DFT results

- SrAgGe<sub>3</sub> in No. 107: PET-OMat-S (machine-learned potential) volume 22.7 Å³/atom
- TiTaMoRh in F-43m, (110) surface, 4.4 Å film: r2SCAN+SOC density of states within about 0.2 eV of the Fermi level 0.717 states/eV per atom
- TiMoNi<sub>4</sub>Si<sub>9</sub> in No. 8, neutral Ni interstitial (Ni<sub>i</sub>), 45-site supercell, all Δμ = 0 relative to the elemental phases: OFR2 (remark: doubtful: it includes the strain energy of another functional's geometry) formation energy -0.66 eV
- Cu<sub>2</sub>InGaO<sub>4</sub> in No. 164, neutral Cu monovacancy (V<sub>Cu</sub>), 32 atoms per supercell: r2SCAN meta-GGA mean outward shift of the defect site's first shell of neighbours 0.063 Å, largest shift of a host atom 0.082 Å
- KAuSe in No. 63, Mg dopant on an Au site (Mg<sub>Au</sub>), 1 of 8 replaced: HSE06 hybrid DFT (remark: doubtful: a missing or small moment may come from starting with too little spin, or none) calculated widest gap near the Fermi level 1.225 eV, calculated gap between filled and empty levels 0.000 eV
- Fr2ScAgCl6 in I4/mmm, O substituting for Cl, 1 in 18: r2SCAN meta-GGA substitution energy 2.07 eV
- w-BN in P63mc: DD-RSH-CAM calculated widest gap near the Fermi level 7.544 eV, calculated gap between filled and empty levels 7.544 eV [experiment: BN (phase not stated): band gap = 6.4 eV (300 K, indirect)]
- HfZr<sub>3</sub>N<sub>4</sub> in No. 187, Pb dopant on a Hf site (Pb<sub>Hf</sub>), 1 of 4 replaced: r2SCAN meta-GGA lattice constant a 3.205 Å, lattice constant c 11.03 Å, mean distance from the doped site to its 6 nearest neighbours 2.480 Å, change in volume per atom 2.697 %
- BaHfAs<sub>2</sub> in No. 194: r2SCAN meta-GGA lattice constant a 4.064 Å, lattice constant c 14.76 Å
- Ta2GaC MAX phase in P63/mmc, Zn substituting for Ta, 1 in 16: DFT (PBEsol) lattice constant a 3.089 Å, lattice constant c 13.54 Å, mean distance from the doped site to its 3 nearest neighbours 2.248 Å, change in volume per atom -0.133 %
- ZrCo<sub>4</sub>Ge<sub>6</sub> in No. 121, (100) facet, film thickness 9.2 Å: DFT (PBEsol) surface energy 1.86 J/m2
- TaNbNi<sub>2</sub>Al<sub>4</sub> in No. 8, (010) facet, film thickness 3.8 Å: DFT (PBEsol) surface energy 1.75 J/m2
- Fe<sub>2</sub>Co<sub>3</sub>, (0001)-oriented film, approximately 10 Å thick, {111} in cubic notation, with manganese replacing the outermost iron: DFT (PBEsol) (remark: doubtful) work function 5.42 eV
- Ba<sub>2</sub>SrCa in No. 8, Hf dopant on a Ca site (Hf<sub>Ca</sub>), 1 of 9 replaced: DFT (PBEsol) (remark: doubtful: a missing or small moment may come from starting with too little spin, or none) substitution energy 2.68 eV
- Zr<sub>4</sub>CoP in No. 124, Rh dopant on a Co site (Rh<sub>Co</sub>), 1 of 4 replaced: r2SCAN meta-GGA density of states within about 0.4 eV of the Fermi level 0.905 states/eV per atom
- FeCo<sub>3</sub>Ni<sub>3</sub> in No. 160, (11-20) facet, film thickness 3.7 Å: r2SCAN meta-GGA density of states within about 0.2 eV of the Fermi level 0.839 states/eV per atom, spin polarisation near the Fermi level -69.15 %, largest spin moment on one atom 3.223 μB
- CdHgZn<sub>2</sub>Se<sub>4</sub> in No. 25, neutral Zn monovacancy (V<sub>Zn</sub>), 32-site supercell, all Δμ = 0 relative to the elemental phases: SevenNet-l3i5 (machine-learned potential) formation energy 2.46 eV
- La<sub>2</sub>Ni<sub>2</sub>Ga in No. 127, (100) facet, film thickness 10.8 Å: mBEEF calculated band gap 0.00 eV
- GaS in No. 166: B3PW91 calculated widest gap near the Fermi level 2.882 eV, calculated gap between filled and empty levels 2.882 eV [experiment: GaS (3-layer polytype, R-3m): band gap = 2.55 eV (film, room-temperature photoluminescence)]
- Au<sub>7</sub>Zn in No. 225, Ga dopant on a Zn site (Ga<sub>Zn</sub>), 1 of 4 replaced: DFT (PBEsol) density of states within about 0.4 eV of the Fermi level 0.316 states/eV per atom
- Tl<sub>2</sub>GeF<sub>6</sub> in No. 164, (11-20) facet, film thickness 8.7 Å: DFT-LDA (remark: doubtful: it includes the strain energy of another functional's geometry) surface energy 0.38 J/m2
- Rh4Co5 in I4/mmm, (100) surface, 7.7 Å film: DFT (PBEsol) work function 4.67 eV
- MgLaPd in P-62m: r2SCAN meta-GGA formation energy -0.66 eV/atom
- β-Ti<sub>3</sub>Au, Cu dopant on a Ti site (Cu<sub>Ti</sub>), 1 of 24 replaced: r2SCAN meta-GGA density of states within about 0.4 eV of the Fermi level 0.997 states/eV per atom
- MoWIn<sub>2</sub>O<sub>8</sub> in No. 2: HSE06 hybrid DFT calculated band gap 0.99 eV
- YSc2Rh3 in P4/mmm: HSE06 hybrid DFT density of states within about 0.4 eV of the Fermi level 0.295 states/eV per atom
- KGaPH in No. 156: HSE06 hybrid DFT lattice constant a 3.926 Å, lattice constant c 6.052 Å
- Nb<sub>13</sub>Rh<sub>3</sub> in No. 38, Pt dopant on a Rh site (Pt<sub>Rh</sub>) (next to 11 Nb and 3 Rh), 1 of 6 replaced: DFT (PBEsol) substitution energy -0.35 eV
- W<sub>6</sub>Mo<sub>3</sub>Cr<sub>3</sub>C<sub>2</sub>N<sub>10</sub> in No. 8: DFT (PBEsol) density 12.50 g/cm³, mean distance to the nearest neighbour 2.089 Å, lattice constant a 4.847 Å, lattice constant b 8.398 Å, lattice constant c 11.17 Å, β of the conventional cell 90.16 °
- SrCaIr<sub>2</sub>Si<sub>2</sub> in No. 99, neutral Si monovacancy (V<sub>Si</sub>) (site 1 of 2), 24 atoms per supercell: DFT-LDA density of states within about 0.4 eV of the Fermi level 0.510 states/eV per atom
- CaAgSb in No. 62, (010) facet, film thickness 4.6 Å: HSE06 hybrid DFT calculated smallest direct gap 1.003 eV
- Na7PbLi8S8 in Cm, middle pair: HSE06 hybrid DFT calculated widest gap near the Fermi level 1.708 eV, calculated gap between filled and empty levels 1.592 eV, interaction energy of the pair (negative for attraction) -0.803 eV